## adsorbate-free Si(100) with buckled Si-Si dimers in a p(2×2) arrangement, C atom (bonded to 3 H and C) of intact adsorbed HNEtMe, coverage 0.85 per nm²
r²SCAN on r²SCAN+rVV10 geometries results
Bader charge of C (ground state): -0.02 e
Bader charge of C (with the core hole, counting its charge): -1.12 e
adsorbate's gain of Bader electrons with the core hole (which overstates the charge transfer): 0.16

## α-cristobalite SiO2(101) with 4.9 ≡Si-OH per nm² (one OH per surface Si bearing it), etch step (*O)2ZrF2 + HF(g) → (*O)ZrF3···*OH (HF adding across the Zr-O back bond; once the site has reacted with 1 HF; Zr in place of the reacting Si atom; the site also has a dative bond to *OH), 1.63 nm² cell
r²SCAN+rVV10 results
Bader charge of the reacting Zr atom at the transition state: 2.79 e
Bader charge of the reacting O atom at the transition state: -1.51 e
Bader charge of the reacting F atom at the transition state: -0.74 e
Bader charge of the reacting H atom at the transition state: 0.69 e

## cyclo-CH(O)CHCHCHCHCH adsorbed on Ir(211)
rev-vdW-DF2 results
remark: this method missed its lab check
formation energy (against H2O(g), CH4(g) and H2(g)): 4.60 eV

## gas-phase dissociative electron attachment e⁻ + PMe2(SMe) → PMe2 + SMe⁻
ωB97M-V//ωB97X-D3(BJ) results
remark: not checked against measurements
thermochemical threshold energy at 0 K: 1.08 eV

## gaseous TaCl5(SMe2), name: pentachloro(dimethyl sulfide)tantalum
binary-encounter-Bethe (BEB) theory on Hartree-Fock orbitals with an ωB97M-V threshold results
remark: not checked against measurements; Hartree-Fock's electronic state may differ from DFT's
peak total electron-impact ionization cross section: 27.4 Å²
electron energy at the peak of the ionization cross section: 72 eV

## the gas-phase protolysis SiHCl3 + HCOOH → SiCl3OCHO + H2
transition-state theory with Eckart tunneling on PBE0-D3(BJ)//ωB97X-D3(BJ) results
remark: the same calculation in ωB97M-V missed its lab check on rates
log10 of the rate constant in cm³ molecule⁻¹ s⁻¹ (100 °C, high-pressure limit): -26.6
log10 of the rate constant in cm³ molecule⁻¹ s⁻¹ (200 °C, high-pressure limit): -24.1
log10 of the rate constant in cm³ molecule⁻¹ s⁻¹ (300 °C, high-pressure limit): -22.4
log10 of the rate constant in cm³ molecule⁻¹ s⁻¹ (400 °C, high-pressure limit): -21.1

## surface-hydroxylated (0001) α-Al2O3 (areal density of bridging OH = 15.3 nm⁻²), F atom (bonded to Ti; accepting 2 H bonds from O; one of 2 alike) of intact adsorbed TiF4, coverage 0.73 per nm²
PBEsol ΔSCF on r²SCAN+rVV10 geometries results
remark: its lab check passed, but had no case like this
core-level F 1s binding energy (from the vacuum level of the adsorbate-free surface, calibrated to one measured line): 689.09 eV

## first saddle point on the reaction path for Si–N bond breaking by water with H3PO4 assistance in the water-solvated SiN_x model cluster Si(NH2)3-NHSiH3, 3 further explicit waters, etchant at 1 mol/L, associative path; at this point: Si-O forms
B3LYP-D4/C-PCM results
Si-N distance (bond to the leaving group): 1.707 Å
magnitude of the imaginary frequency: 107 cm-1
Si-O distance (forming bond): 2.433 Å
angle between the forming bond and the bond to the leaving group: 83 degrees

## Al surface vacancy at the fcc Al (311) surface, ideal cut
r2SCAN meta-GGA results
remark: this method missed its lab check on pure metals' adatoms
migration barrier (along [0-11]): 0.61 eV
activation energy of diffusion, formation plus migration (along [0-11]): 0.80 eV
migration barrier (across [0-11]): 0.89 eV
activation energy of diffusion, formation plus migration (across [0-11]): 1.09 eV

## HfO2 (Pca2_1, orthorhombic), Li_i, with the pure elements as reservoirs
r²SCAN with HSE06 band edges results
remark: a lower state may be missing; not checked against measurements
formation energy with Fermi level in mid gap: -0.25 eV
most stable charge with Fermi level in mid gap: 1 e

## amorphous InGaZnO4 (cooled at 270 K/ps), O atom (bonded to 2 Ga and 2 Zn; 3.95 Å from the defect) at an O vacancy (charge 0; the missing O was bonded to 2 In, 1 Ga and 1 Zn; nearest metals Zn at 1.8 Å, In at 1.9 Å, In at 2.7 Å, Ga at 3.3 Å and Ga at 3.5 Å)
r2SCAN meta-GGA results
remark: such values missed their lab check; a learned potential made the glass; includes a lasting rearrangement of the glass; the sign means little, as η is near 1
quadrupole coupling C_Q of ¹⁷O: 2.81 MHz
field-gradient asymmetry η: 0.91

## Hf0.5Zr0.5O2 in the monoclinic P21/c structure, Sc content 6.25% of cation sites, oxygen-vacancy content 1.56% compensating and 1.56% uncompensated, per oxygen site, stress-free, one quasi-random Hf15Zr15Sc2O62 cell
GGA-PBEsol results
remark: not checked against measurements
mean static permittivity (at fixed strain): 19.3
mean optical permittivity: 5.29
lowest principal static permittivity (at fixed strain): 16.2
middle principal static permittivity (at fixed strain): 20.0
highest principal static permittivity (at fixed strain): 21.6

## bixbyite In2O3, C_O
HSE06 hybrid DFT results
remark: a charge may not be stable
zero phonon line (hole capture at charge +3): 2.36 eV
relaxation energy (hole capture at charge +3): 1.40 eV
emission peak if radiative (hole capture at charge +3): 0.97 eV
emission width at 300 K (hole capture at charge +3): 0.91 eV

## gas-phase reaction TaH5 + H2S → TaH4(SH) + H2
CCSD(T)//PBE0-D3(BJ) results
remark: not checked against measurements
reaction enthalpy at 298 K: -144.1 kJ/mol

## Ge (Fd-3m), slip by 1/6[11-2] on (111), in the glide set, with 10×10²⁰ free electrons per cm³
PBEsol on r²SCAN geometries results
remark: not checked against measurements
unstable stacking fault energy (relaxed only along the normal): 1532 mJ/m²
fault energy after the whole slip (relaxed only along the normal): 60.4 mJ/m²

## Pd (Fm-3m, cubic), interstitial H (H_i) diffusion, no tunneling
r²SCAN + harmonic transition-state theory results
remark: this method missed its lab check on activation energies; run without spin, though r2SCAN would give the crystal moments
ratio of deuterium's diffusivity to hydrogen's (100 °C): 1.51
ratio of deuterium's diffusivity to hydrogen's (400 °C): 0.93
ratio of deuterium's diffusivity to hydrogen's (800 °C): 0.79

## TaSi2 (P6_422, hexagonal), (10-10) facet, outer planes as cut: Ta2/Si/Si2/Ta at depths of 0.0/0.8/1.4/2.1 Å
optB88-vdW//rev-vdW-DF2 results
remark: not checked against measurements
work function: 4.29 eV
observed: TaSi2 (P6422): work function = 4.75 eV

## CoSi (P2_13, cubic), W_Si
r²SCAN + defect scattering theory results
remark: not checked against measurements; only the initial slope, as a whole at.% may add far less; may not be converged with the cell's size
residual resistivity in the dilute limit: 206 μΩ cm per at.%

## dissociative electron ionisation of an isolated NI3 molecule into NI2⁺, atomic iodine and 2 outgoing electrons
ωB97M-V//ωB97X-D3(BJ) results
remark: not checked against measurements; a ground state's spin is unsure
thermochemical threshold energy at 0 K: 9.88 eV

## the gas-phase dissociative electron attachment e⁻ + GeH2Br → GeH2 + Br⁻
r²SCAN-D4//ωB97X-D3(BJ) results
remark: not checked against measurements
thermochemical threshold energy at 0 K: -0.59 eV

## gas-phase dissociative ionization e⁻ + Pt(MeCp)Me3 → Pt(MeCp)Me2⁺ + CH3 + 2 e⁻
r²SCAN-D4//ωB97X-D3(BJ) results
remark: not checked against measurements
thermochemical threshold energy at 0 K: 8.66 eV

## pristine β-Si3N4(0001), O atom (bonded to 2 Si of the surface) of adsorbed atomic O, coverage 0.67 per nm²
HSE06 ΔSCF on r²SCAN+rVV10 geometries results
remark: its lab check passed, but had no case like this; the surface is metastable, as it has a lower form; a bond of the surface opens
core-level O 1s binding energy (from the vacuum level of the adsorbate-free surface, calibrated to one measured line): 537.21 eV

## the aqueous cleavage of the Si-F bond of Si(OSiH3)3-F (a cluster model of fluorinated SiO2) by OH⁻, 3 further explicit waters, etchant at 1 mol/L, associative path
ωB97M-V/SMD//B3LYP-D4 results
remark: this method missed its lab check; rough, as its top isn't a saddle
gas-phase electronic part of the Gibbs energy barrier at 25 °C: -79.5 kJ/mol
continuum solvation part of the Gibbs energy barrier at 25 °C: 52.8 kJ/mol
zero-point part of the Gibbs energy barrier at 25 °C: 7.6 kJ/mol
thermal enthalpy part of the Gibbs energy barrier at 25 °C: -2.6 kJ/mol
entropic (-TΔS) part of the Gibbs energy barrier at 25 °C: 64.5 kJ/mol

## Si dangling bond (backed by three O) with added H near the interface of nitrided SiO2 on Si0.75Ge0.25(110) strained to Si, 6.1 Å into the amorphous SiO2 from interface 1
HSE06 hybrid DFT results
remark: one site in one model; a lower structure may be missing; this method missed its lab check
binding energy (positive if bound) relative to interstitial H 5.3 Å into the amorphous SiO2 (Fermi level at the VBM of Si0.75Ge0.25): 2.72 eV
binding energy (positive if bound) relative to interstitial H 5.3 Å into the amorphous SiO2 (Fermi level at mid-gap of Si0.75Ge0.25): 3.26 eV
binding energy (positive if bound) relative to interstitial H 5.3 Å into the amorphous SiO2 (Fermi level at the CBM of Si0.75Ge0.25): 3.09 eV